PtH14C10O4 (P-1): calculated and measured properties

Volume
- calculated, PET-OMAD-S+D3(BJ) (machine-learned potential): 8.816 Å³/atom
- calculated, r2SCAN+D3(BJ)-ATM+SOC: 9.238 Å³/atom
- calculated, PET-OMat-S+D3(BJ) (machine-learned potential): 9.279 Å³/atom
- calculated, HSE06+D3: 9.349 Å³/atom
- calculated, r2SCAN+rVV10: 8.998 Å³/atom
- calculated, r2SCAN+rVV10+SOC: 9.002 Å³/atom
- calculated, HSE06+D3(BJ): 9.322 Å³/atom
- calculated, rVV10: 9.159 Å³/atom
- calculated, r2SCAN+D3(BJ): 9.115 Å³/atom
- expt.: 9.54 Å³/atom (200 K, diffraction)

Formation energy
- calculated, r2SCAN+rVV10: -0.319 eV/atom
- expt.: -686.9 kJ/mol, or -0.2455 eV/atom (formation enthalpy, 298.15 K, solution reaction calorimetry)